Simulation summary

crystal, symmetry, case, functional, remark, result, lab value
AlGaAs2, "Pmn21, no. 31", -, DFT-LDA, -, calculated direct band gap 0.761 eV, -
tetragonal TiPbO3, "P4mm, no. 99", "Sc(Ti) center, 25% Sc doping", r2SCAN meta-GGA, -, lattice parameter a 3.881 angstrom; length of lattice vector c 4.442 angstrom; mean distance between the dopant and its 5 nearest neighbours 2.058 angstrom; per-atom volume change ΔV/V0 2.519 %, -
PtCuAl4, R-3m, "Sn substituting for Al (10-fold site), 1 in 16", LAK, doubtful: it includes the strain energy of another functional's geometry, ΔE_sub 0.67 eV, -
zinc-blende ZnS (1 1 0) surface, "F-43m, no. 216", 15.4-Å-thick slab, DFT (PBE), -, surface energy σ 0.42 J/m^2, -
NaRbHI (1 1 0) surface, "P4mm, no. 99", 12.3-Å-thick slab, rSCAN, -, ionization potential (IP) 4.91 eV, -
LaSr3Si8, "R32, no. 155", "Ge(Si) center (site 1 of 2), 1 of 16 replaced", DFT (PBE), -, "near-Fermi-level density of states (DOS, window half-width ≈ 0.4 eV) 0.354 states/eV per atom", -
AlGa3As4, Pm-3m, "neutral As-on-Al antisite, 32-atom cell, from the pure elements", DFT (PBE), -, energy of formation 0.75 eV, -
Al2GaInN4, "P3m1, no. 156", -, DFT-LDA, -, calculated largest Eg near the Fermi energy 1.035 eV; calculated highest occupied to lowest unoccupied eigenvalue gap 1.035 eV, -
CuPt-ordered GaInSb2, -, -, SevenNet-l3i5 (machine-learned potential), -, formation energy -0.11 eV per atom, -
Zn6Se2STe3, "P31m, no. 157", -, DFT (PBE), -, volume 25.9 Å³/atom, -
MnNb, -, "(010) thin film, approximately 11 Å thick, {110} in cubic notation, with vanadium replacing the outermost manganese", RPBE, -, magnetic moment 0.11 μ_B/atom, -
Al5As2Sb3, "I-4m2, no. 119", -, MACE-MPA-0 (machine-learned potential), -, volume 27.1 Å³/atom, -
rutile HfO2, "P42/mnm, no. 136", -, HSE06@PBE, -, calculated direct band gap 5.806 eV, "HfO2 (monoclinic, P21/c): smallest direct gap = 5.61 eV (powder, 300 K, diffuse reflectance)"
γ-GaSe, R3m, -, LDA+SOC, -, calculated direct band gap 0.715 eV, band gap = 2.0 eV
GeSiO4, P-421m, "(100) surface, 8.7 Å film", DFT (PBEsol), -, ionization potential (IP) 8.37 eV, -
LuOF (0001) surface, "R-3m, no. 166", 12.4-Å-thick slab, DFT-LDA, -, surface energy σ 1.30 J/m^2, -